Computed values

Na2PbI4 (space group Cmmm) was studied in PBEsol+D3(BJ) (remark: doubtful), where its average high-frequency dielectric constant equals 4.313 and its n_avg (long-wavelength limit, mean over directions) equals 2.077.
CaGa₂SiN₄ (space group I-42m, tetragonal) was studied in AM05, where its average high-frequency dielectric constant equals 5.755, its n_avg (long-wavelength limit, mean over directions) equals 2.399 and its ne − no equals -0.040.
Within GGA-PBEsol, ScNaSSe (space group R3m, rhombohedral) is found to have an average high-frequency dielectric constant of 6.223, a n_avg (long-wavelength limit, mean over directions) of 2.494 and a ne − no of -0.587.
Mg₃Zn₂Te₅ (space group I-4m2, tetragonal) (+0.75% axial strain in the [001] direction) was studied in r²SCAN+D3(BJ), where its average high-frequency dielectric constant equals 5.973, its n_avg (long-wavelength limit, mean over directions) equals 2.444 and its ne − no equals -0.031.
Within r²SCAN+D3(BJ)-ATM, CsAgPtF₆ (space group P312, trigonal) is found to have an average high-frequency dielectric constant of 2.272, a n_avg (long-wavelength limit, mean over directions) of 1.507 and a ne − no of -0.102.
Within GGA-PBEsol, Sr2SiO4 (space group P21/m) is found to have an average high-frequency dielectric constant of 3.167 and a n_avg (long-wavelength limit, mean over directions) of 1.780. Experiment gives Sr2SiO4 (P21/c) a refractive index of 1.756 (at 589 nm, greatest principal value, immersion).
CsAuHgTe₂ (space group Cmme, orthorhombic) was studied in r²SCAN+D3(BJ)-ATM, where its average high-frequency dielectric constant equals 6.883 and its n_avg (long-wavelength limit, mean over directions) equals 2.624.
Within r²SCAN, PbS (space group P21/m) (at 1.5 GPa) (remark: doubtful) is found to have an average high-frequency dielectric constant of 9.230 and a n_avg (long-wavelength limit, mean over directions) of 3.038. Measurements on PbS (Fm-3m) at ambient pressure find an electronic permittivity of 17.2 and a refractive index of 3.88 (at 413.3 nm).
Within r²SCAN, Hg₃Te₂Cl₂ (space group I2₁3, cubic) is found to have an average high-frequency dielectric constant of 6.354, a n_avg (long-wavelength limit, mean over directions) of 2.521 and a ne − no of 0.000. Experiment gives it a refractive index of 2.68 (at 700 nm, measured dispersion).
K2ThSnSeS3 (space group Pm) was studied in r²SCAN, where its average high-frequency dielectric constant equals 5.560 and its n_avg (long-wavelength limit, mean over directions) equals 2.358.
Be2Cd2STe3 (space group Pmm2) was studied in GGA-PBEsol (remark: doubtful), where its average high-frequency dielectric constant equals 8.024 and its n_avg (long-wavelength limit, mean over directions) equals 2.833.
CsNbI₆ (space group R-3m, rhombohedral) was studied in r²SCAN+D3(BJ) (remark: doubtful), where its average high-frequency dielectric constant equals 6.495 and its n_avg (long-wavelength limit, mean over directions) equals 2.549.
Cs2TlInTe2 (space group Pm) (1 + 1 superlattice) was studied in GGA-PBEsol, where its average high-frequency dielectric constant equals 7.436 and its n_avg (long-wavelength limit, mean over directions) equals 2.727.
Within GGA-PBEsol, diindium pentatelluride (space group I4/m, tetragonal) (ε_biax = -1.5% in the (001) plane) (remark: doubtful) is found to have an average high-frequency dielectric constant of 17.51 and a n_avg (long-wavelength limit, mean over directions) of 4.185.
SrTiO3 (space group P21/m) (+3% uniaxial strain along [001]) was studied in HLE16, where its average high-frequency dielectric constant equals 3.213 and its n_avg (long-wavelength limit, mean over directions) equals 1.792. Experimentally, unstrained SrTiO3 (cubic, Pm-3m) has a refractive index of 2.41 (298 K). Experimentally, unstrained SrTiO3 (perovskite, Pm-3m) has an electronic permittivity of 5.2.
ScAsS₃Se (space group P1, triclinic) was studied in GGA-PBEsol (remark: doubtful), where its average high-frequency dielectric constant equals 8.923 and its n_avg (long-wavelength limit, mean over directions) equals 2.987.